Mg3HfAu4 (P4/mmm) was studied in r2SCAN meta-GGA, where its N(E) within ~0.2 eV of E_F equals 0.441 states/eV per atom, its shear modulus (VRH average) equals 28.60 GPa, its polycrystalline Young's modulus (Hill) equals 78.21 GPa, its elastic constant C11 equals 106.9 GPa, its elastic constant C12 equals 96.61 GPa and its elastic constant C13 equals 87.06 GPa.
Within PBEsol+DMFT, monoclinic SnMnO4 (P21/c) is found to have a largest screened d-shell local moment in the paramagnetic phase of 2.980 μB and a largest instantaneous d-shell moment m_inst of 3.176 μB.
Within rev-vdW-DF2, trigonal Sn2CdBr6 (P-31m) is found to have an atomic volume of 32.7 Å³/atom.
Within HSE06 hybrid DFT, ZnFe2CrO6 (R3) is found to have a calculated VBM–CBM gap of 0.00 eV.
rhombohedral LaLuAu2O6 (R32) (constrained to the LaLuCu2O6 lattice) was studied in r2SCAN meta-GGA, where its mean nearest-neighbour (NN) spacing equals 2.022 Å and its average of the 6 shortest interatomic distances from the Au site equals 1.995 Å.
Sr2BiI (P4/mmm) (on the lattice of Ca2BiI) was studied in DFT (PBEsol), where its elastic constant C13 equals 10.69 GPa, its elastic constant C33 equals 161.4 GPa, its elastic constant C44 equals 8.61 GPa and its VRH Poisson's ratio equals 0.328.
Ir3PtNi2 (P3m1) was studied in MS-PBEl (remark: doubtful: it includes the strain energy of another functional's geometry), where its ΔE_f equals 0.07 eV per atom.
Within r2SCAN meta-GGA, AuBe5-type UNi5 (ε_biax = +2% in the (001) plane) (remark: without LO-TO splitting) is found to have a highest phonon wavenumber at q = 0 (without LO–TO splitting) of 394 cm⁻¹.
Within HSE06 hybrid DFT, rhombohedral Zn7S5SeTe (R3m) (uniaxially strained by +1.5% along [0001], zero transverse strain) is found to have a calculated minimum direct band gap of 1.072 eV, a strain energy of 1.904 meV/atom and a σ_uniaxial (tensile > 0) of 1.882 GPa.
rhombohedral copper indium diselenide (R3m) was studied in r2SCAN meta-GGA, where its N(E) within ~0.4 eV of E_F equals 0.127 states/eV per atom and its relative energy E_rel (reference: P-4m2 ordering) equals 54.86 meV/atom.
orthorhombic Cs2SnF2Br2Cl2 (Fmmm) was studied in PET-MAD-S 1.6 (machine-learned potential) (remark: without LO-TO splitting), where its highest phonon wavenumber at q = 0 (without LO–TO splitting) equals 519 cm⁻¹.
MgPb4SSe4 (I4/m) (at 1.5 GPa) was studied in BEEF-vdW, where its average electron effective mass equals 0.22 m_0.
Within DFT (PBEsol), Sc2C (P-3m1) (-2.25% biaxial strain in the (0001) plane) is found to have a N(E) within ~0.2 eV of E_F of 0.828 states/eV per atom, a Fermi-surface average of v_F of 2.213 10⁵ m/s, a strain energy of 15.06 meV/atom and an average of the two in-plane principal stresses (tension taken as positive) of -6.084 GPa.
Within DD-r2SCANH, hexagonal La2S2HF (P-6m2) is found to have a calculated VBM–CBM gap of 3.38 eV.
trigonal Au4In3Sb3 (P3m1) (ε_biax = -2% in the (0001) plane) was studied in DFT (PBEsol), where its N(E) within ~0.2 eV of E_F equals 0.373 states/eV per atom, its strain energy equals 5.993 meV/atom and its average of the two in-plane principal stresses (tension taken as positive) equals -1.984 GPa.
trigonal MgCd5SeTe5 (P3m1) was studied in HSE06 hybrid DFT (remark: doubtful: it includes the strain energy of another functional's geometry), where its ΔE_f equals -0.70 eV per atom.
MgVO3 (Cmcm) (+0.8% biaxial strain in the (100) plane) was studied in CAM-B3LYP, where its maximum local spin moment equals 1.007 μB.
monoclinic Cd2HgS2Te (Cm) was studied in HSE06 hybrid DFT, where its calculated VBM–CBM gap equals 0.92 eV.
Within PET-MAD-S 1.6 (machine-learned potential), tetragonal Ba4SnF10 (I4/m) is found to have a shear modulus (VRH average) of 25.87 GPa, a polycrystalline Young's modulus (Hill) of 68.46 GPa, an elastic constant C11 of 98.51 GPa, an elastic constant C12 of 46.71 GPa, an elastic constant C13 of 48.10 GPa and an elastic constant C33 of 98.26 GPa.
trigonal HfSnSe2Te2 (P3m1) (P = 6 GPa) was studied in DFT-LDA, where its N(E) within ~0.4 eV of E_F equals 0.332 states/eV per atom.
Within MVS, epsilon-molybdenum(VI) oxide ([100] axis strained uniaxially by +3%) is found to have a calculated minimum direct band gap of 3.560 eV. In the lab, MoO3 (orthorhombic alpha-MoO3, Pnma) shows a smallest direct gap of 3.2 eV (nanostructure, diffuse reflectance spectroscopy).
orthorhombic In2Al3As4Sb (Imm2) (constrained to the Ga2Al3As4Sb lattice) was studied in WC, where its average electron effective mass equals 0.18 m_0.
Within GLLB-SC, CaIrO3-type Al2O3 (Cmcm) (at 4.5 GPa) is found to have a hole effective mass (harmonic mean over directions) of 1.322 m_0.
Within HSE06 hybrid DFT, hexagonal Nb4InAlC2 (P-6m2) (constrained to the V4InAlC2 lattice) is found to have a calculated VBM–CBM gap of 0.00 eV.
tetragonal Ba2ZrTiN4 (P4mm) was studied in r2SCANh, where its calculated minimum direct band gap equals 1.851 eV.
monoclinic Ga4SeS3 (Pm) was studied in r2SCAN+D3(BJ), where its relative energy E_rel (reference: Cm ordering) equals -0.077 meV/atom.
CrPd2O6 (C2/m) (spins ferromagnetic) was studied in rev-vdW-DF2, where its magnetization M equals 0.22 μ_B/atom.
Within DFT (PBEsol), Ga2Al3P5 (R3m) (+1.2% uniaxial strain along [11-20]) is found to have a calculated VBM–CBM gap of 1.35 eV.
tetragonal Ti4VGe3 (I4/mcm) ([110] axis strained uniaxially by -1.2%) was studied in r2SCAN meta-GGA, where its atomic volume equals 15.3 Å³/atom.
rhombohedral ZnCoCr3AlSe8 (R3m) was studied in MACE-MPA-0 (machine-learned potential) (remark: not the ground state), where its ΔE_f equals -0.54 eV per atom.
Within optPBE-vdW, orthorhombic Na2PtS2 (Immm) (uniaxially strained by +1.6% along [010], zero transverse strain) is found to have a hole effective mass (harmonic mean over directions) of 1.238 m_0, a strain energy of 1.050 meV/atom and a σ_uniaxial (tensile > 0) of 1.249 GPa.
orthorhombic Nb3B4 (Immm) ([010]–[100] shear strain: +3%) was studied in LAK, where its N(E) within ~0.2 eV of E_F equals 0.274 states/eV per atom.